Cd2TiSiO6 in P4/mmm | GGA-PBEsol (remark: doubtful: the gap is so narrow that the bands may be crossed or inverted) | computed band gap: 0.14 eV
MgZn3O4 in Amm2, uniaxial ε_[100] = +2%, ε_⊥ = 0 | GGA-PBE | computed band gap: 1.28 eV [experiment: Mg0.25Zn0.75O (alloy, wurtzite, P63mc): band gap 3.8 eV (film, 300 K, optical absorption)]
SrGeS3 in R3m | GGA-PBE | computed band gap: 0.23 eV
Bi2SiO5 in Cmc21 | LDA | computed band gap: 2.50 eV
Ge2BiSbS5 in R3m | optB88-vdW (remark: doubtful: the gap is so narrow that the bands may be crossed or inverted) | computed band gap: 0.08 eV
A15 V3Ga in Pm-3n, +2.25% uniaxial strain along [001] | LDA | computed band gap: 0.00 eV [experiment: unstrained V3Ga (β, Cr3Si type, Pm-3n): band gap 0 eV (a metal, no gap)]
InGaAlN3 in P3m1, -0.75% biaxial strain in the (11-20) plane | PBE+D3(BJ) | computed band gap: 1.21 eV
LiMg2 in P-62m | WC | computed band gap: 0.00 eV
PbF2 in Fm-3m, orthorhombic Aea2 starting geometry | HSE06@PBE | computed band gap: 5.67 eV [experiment: band gap 5.0 eV (CaF2 type, approximate)]
CuAu-ordered GaAlN2, biaxial ε_∥ = +3%, (110) plane | GW (G₀W₀@PBE) | computed band gap: 3.64 eV
CuBiBr4 in R-3m | revPBE | computed band gap: 0.73 eV
SiSn in P63mc | HSE06@PBE | computed band gap: 0.96 eV